Computed values

hybrid DFT (HSE06) predicts that K₂NaInAs₂ in #72 has a calculated band-gap energy of 1.42 eV.

DFT (r2SCAN) gives the (001) surface plane of TiMoB₂ in #38 a r2SCAN-calculated oxygen adsorption energy ΔE_O of -2.24 eV, a r2SCAN-calculated carbon adsorption energy ΔE_C of -0.47 eV and a r2SCAN adsorption energy of C relative to that of O of 1.773 eV.

r2SCAN+rVV10 predicts that In₄BiTe₂ in #141 has a net magnetic moment μ of 0.00 Bohr magnetons per atom.

DFT (r2SCAN) gives the (021) surface of TiIr in Cmmm a vacuum work function of 4.36 eV.

hybrid DFT (HSE06) predicts that Bi₃InTe₆ in #160 has a calculated band-gap energy of 0.86 eV.

a learned potential, harmonic, on a structure that the potential relaxed and DFT didn't gives ordered In₀.₅GaAl₀.₅O₃ in #33 a lowest zone-center optical phonon frequency (MLIP, imaginary shown as negative) of 51 cm-1, an ω_max(Γ) (MLIP, no LO-TO splitting) of 805 cm-1, a phonon ω_min over cell-doubling q (ML potential, < 0 if imaginary) of 39 cm-1, a MLIP minimum phonon frequency ω_min (negative if imaginary, otherwise 0) of 0 cm-1, a MLIP maximum phonon frequency of 820 cm-1 and a mean phonon frequency ⟨ω⟩ (MLIP) of 408 cm-1.

DFT (r2SCAN) gives FeBe₁₆Sn₇Ge₈As₃₂ in #81 a ρ of 5.00 g/cm^3, a formation energy with respect to competing phases of 30 meV/atom, a cohesion energy of 3.51 eV/atom and a density of states at the Fermi level of 0.09 per eV per atom.

r2SCAN+U gives Cu(IO3)2 in P21 a ρ of 5.19 g/cm^3 and a formation energy with respect to competing phases of -60 meV/atom. In experiments on it, the density is 5.275 g/cm³ (α, monoclinic).

r2SCAN+rVV10 gives La₂NiSb in #62 a volume of 27.6 Å³/atom.

DFT (r2SCAN) gives LuIn₁₇Al₆O₃₆ in #1 an E_f of -2.28 eV/atom.

r2SCAN, against HSE06's band edges predicts that interstitial Au in Lu3Ga5O12 in Ia-3d has a distance of the deepest charge transition level from the closer band edge of 1.24 eV.

DFT (r2SCAN) predicts that α-BiB₃O₆ has a compression modulus of 52 GPa. In the lab, BiB3O6 (C2) shows a bulk modulus of 38 GPa (high-pressure powder XRD).

hybrid DFT (HSE06) gives Sr-gehlenite (Sr₂Al₂SiO₇) in #35 an E_f of -3.15 eV/atom. In experiments on Sr2Al2SiO7 (P-421m), the formation enthalpy is -941.83 kcal/mol (298 K).

DFT (r2SCAN) predicts that Ti2Be2Ga in Cmmm has a compression modulus of 131 GPa.

derived from a search for surface states (r2SCAN+rVV10) gives CuPt-ordered Ga₀.₅Al₀.₅As (remark: may differ on a face or cut of like energy) a fraction of the bulk semilocal band gap retained at the surface of 87 %.

DFT (r2SCAN) gives Sc₂Co₂Al in #71 a compression modulus of 113 GPa.

the study of doping limits (r2SCAN+rVV10, against HSE06's band edges) predicts that ZrP2O6F2 in P-3m1 has an E_C − E_F at the n-type doping limit of 1.17 eV and a p-type doping limit relative to the valence band maximum of 1.31 eV.

r2SCAN, averaged at 300 K, over all directions predicts that CaY₂S₄ in #62 has an average hole effective mass of 1.06 mₑ.

DFT (r2SCAN) predicts that Fe₃Ge₂ in #166 has a largest atomic magnetic moment of 2.46 μB, a μ_0M_s of 0.00 T, an absolute spin polarisation at the Fermi level of 0.00 % and an energy change from FM to the most stable non-FM ordering of -7 meV per magnetic atom. When Fe1.5Ge (alloy, Ni2In type, P63/mmc) is measured, the saturation moment per atom is 0.84 μB.

hybrid DFT (HSE06) predicts that Ba₃Bi₂O in #55 has a calculated band-gap energy of 0.62 eV.

DFT (r2SCAN) gives Y₂Au in #62 a volume of 26.4 Å³/atom. When it is measured, the volume is 26.05 Å³/atom (293 K, diffraction).

r2SCAN+rVV10 predicts that breyite (CaSiO₃) in #2 has an electron density-of-states effective mass of 0.50 mₑ, a m*_DOS,h of 7.67 mₑ, a closest approach in energy of the next band to the lowest conduction band in the vicinity of the CBM of 1.12 eV, a m*_e along the lightest axis of 0.47 mₑ, a heaviest principal electron mass of 0.55 mₑ and an absolute CBM offset between spin channels of 0.00 eV.

DFT (r2SCAN) predicts that Ag2CdGeS4 in Pc has a volume of 23.1 Å³/atom.

DFT (r2SCAN) gives CaLa₂C in #164 a ρ of 4.30 g/cm^3 and a cohesion energy of 4.53 eV/atom.

r2SCAN+rVV10 predicts that PrHgSn₂ in #123 has a volume of 25.8 Å³/atom.

RPBE predicts that the (0001) surface plane of 2H-WS₂ in #194 has an E_ad of H using RPBE of 1.94 eV, an E_ad of N using RPBE of 4.12 eV and a RPBE adsorption energy difference E_ads(H) − E_ads(N) of -2.19 eV.

DFT (r2SCAN) predicts that Th₂Rh₂Hg in #127 has an elastic shear modulus of 34 GPa and a Young's modulus of 94 GPa.

r2SCAN+rVV10 predicts that YZr₄N₄ in #87 has a compression modulus of 203 GPa.

HSE06+D3 gives ordered Cd₀.₂Zn₀.₈O in #36 a volume of 12.4 Å³/atom.

DFT (r2SCAN) gives the (10-1) surface plane of Y₂Si₃O₃N₄ in #4 a γ_surf of 1.94 J m⁻².

DFT (PBEsol) gives interstitial F in MgB7 in Imma an excess volume of the cell with one added F atom over the pristine cell of 9.4 Å^3 and a net cell magnetic moment change ΔM for one added F atom of 0.00 μB.

r2SCAN, against HSE06's band edges predicts that B_{Si} in ordered Ge₀.₅Si₀.₅S₂ in #82 has a donor level below the CBM of 2.76 eV, a distance of the deepest charge transition level from the closer band edge of 1.00 eV and an acceptor ionization energy ΔE_A from the valence band edge of 1.00 eV.